Simulation summary

Formula; Space group; Case; Functional; Remark; Result; experiment
CuPt4Ni3; I4/mmm, No. 139; -; WC; -; "density of electronic states g(E) within roughly 0.2 eV on either side of the Fermi level 1.317 states/eV per atom; spin polarisation of the electronic states near the Fermi level -30.81 %; largest local spin magnetic moment μ_spin 0.743 μ_B"; -
B2 PbTe; -; external pressure of 1.5 GPa; HSE; -; "density of electronic states g(E) within roughly 0.2 eV on either side of the Fermi level 0.450 states/eV per atom; average Fermi velocity 6.958 10⁵ m/s"; -
CrCo2Sn; Fm-3m; on the lattice of CrRh2Sn; r²SCAN; -; "density of electronic states g(E) within roughly 0.2 eV on either side of the Fermi level 0.964 states/eV per atom; average Fermi velocity 2.156 10⁵ m/s; spin polarisation of the electronic states near the Fermi level -8.67 %; largest local spin magnetic moment μ_spin 3.026 μ_B"; -
TiNbSn2As2; P4mm; +3% biaxial strain in the (001) plane; HSE; -; "density of electronic states g(E) within roughly 0.2 eV on either side of the Fermi level 0.263 states/eV per atom; strain energy per atom 28.86 meV atom⁻¹; ⟨σ∥⟩ (tension positive) 7.317 GPa"; -
Y5CSe4; I4/m; -; TASK; -; density of electronic states g(E) within roughly 0.2 eV on either side of the Fermi level 0.417 states/eV per atom; -
Ti5Pt4Au; P4/mmm, No. 123; -; HSE12s; -; density of electronic states g(E) within roughly 0.2 eV on either side of the Fermi level 0.821 states/eV per atom; -
AuIn2; Fm-3m, No. 225; biaxially strained by +3% in the (110) plane, cell otherwise fixed; HSE; -; "density of electronic states g(E) within roughly 0.2 eV on either side of the Fermi level 0.321 states/eV per atom; average Fermi velocity 13.45 10⁵ m/s; ⟨σ∥⟩ (tension positive) 2.830 GPa"; -
PuSb; Fm-3m, No. 225; -; MS1; -; "density of electronic states g(E) within roughly 0.2 eV on either side of the Fermi level 3.170 states/eV per atom; average Fermi velocity 0.796 10⁵ m/s; spin polarisation of the electronic states near the Fermi level 97.63 %; largest local spin magnetic moment μ_spin 5.052 μ_B"; ordered moment 0.75 μB (for Pu, at a low temperature, by neutron diffraction, on a single crystal)
VS2; P42/mnm; +3.38% shear strain between [001] and [110]; GGA-PBEsol; -; "density of electronic states g(E) within roughly 0.2 eV on either side of the Fermi level 0.812 states/eV per atom; strain energy per atom 4.089 meV atom⁻¹; shear stress component 2.378 GPa"; -
Nb5Mn4Cu; P4/mmm; -; GGA-PBEsol; -; density of electronic states g(E) within roughly 0.2 eV on either side of the Fermi level 0.484 states/eV per atom; -
Pb4Ge3Sn; Cmm2, No. 35; biaxially strained by +3% in the (100) plane, cell otherwise fixed; HSE; -; density of electronic states g(E) within roughly 0.2 eV on either side of the Fermi level 0.219 states/eV per atom; -
rock-salt YSe; -; -1.6% axial strain in the [001] direction; PBEsol+SOC; -; "density of electronic states g(E) within roughly 0.2 eV on either side of the Fermi level 0.504 states/eV per atom; average Fermi velocity 8.228 10⁵ m/s"; -
MnRhNiGa; Pmmm, No. 47; -; HSE; -; "density of electronic states g(E) within roughly 0.2 eV on either side of the Fermi level 0.190 states/eV per atom; spin polarisation of the electronic states near the Fermi level 4.91 %; largest local spin magnetic moment μ_spin 4.150 μ_B"; -
RuPtCu2Al2; Fmm2, No. 42; -; r2SCAN+rVV10; -; density of electronic states g(E) within roughly 0.2 eV on either side of the Fermi level 0.480 states/eV per atom; -
LaFeSi; P4/nmm; -3% biaxial strain in the (100) plane; LDA; -; density of electronic states g(E) within roughly 0.2 eV on either side of the Fermi level 0.877 states/eV per atom; -
NbIr2Co; Cmcm, No. 63; -; r²SCAN; -; density of electronic states g(E) within roughly 0.2 eV on either side of the Fermi level 0.503 states/eV per atom; -
Hf2Ga2C; R-3m, No. 166; -; HSE; -; density of electronic states g(E) within roughly 0.2 eV on either side of the Fermi level 0.321 states/eV per atom; -
NiRuCu3; Imm2, No. 44; -; r²SCAN; -; density of electronic states g(E) within roughly 0.2 eV on either side of the Fermi level 0.878 states/eV per atom; -
ZrPd2Sb; P63/mmc; -; MS-B86bl; -; density of electronic states g(E) within roughly 0.2 eV on either side of the Fermi level 0.601 states/eV per atom; -
A15 Nb3Ir; -; -; HSE; -; density of electronic states g(E) within roughly 0.2 eV on either side of the Fermi level 0.270 states/eV per atom; -
Sb3InTe6; R3m, No. 160; -; r2SCAN+D3(BJ); -; density of electronic states g(E) within roughly 0.2 eV on either side of the Fermi level 0.035 states/eV per atom; -
La6GaPb2; Amm2, No. 38; -; HSE; -; density of electronic states g(E) within roughly 0.2 eV on either side of the Fermi level 0.840 states/eV per atom; -
Hf2Ti2MoIr3; I-4m2, No. 119; -; HSE; doubtful: the average over energy may be far from the value at the Fermi level itself, and can even change the other way; density of electronic states g(E) within roughly 0.2 eV on either side of the Fermi level 0.308 states/eV per atom; -
BaSn; P63/mmc, No. 194; -; optPBE-vdW; doubtful; "density of electronic states g(E) within roughly 0.2 eV on either side of the Fermi level 1.188 states/eV per atom; average Fermi velocity 3.679 10⁵ m/s"; -